First-principles data

1. Mo₃TaTi₂ (Cmmm): DFT (PBEsol) a-axis lattice constant 3.176 angstrom, unit-cell parameter b 4.592 angstrom, unit-cell parameter c 12.96 angstrom, calculated density 9.920 g/cc, average nearest-neighbor distance 2.666 angstrom, shortest Mo–neighbor distance in the first coordination shell 2.640 angstrom
2. Se (C2/m), at 2 GPa: DFT (r2SCAN) average volume per atom 22.2 A^3/atom [observed: Se (P21/c) at ambient pressure: volume = 30.28 Å³/atom (diffraction)]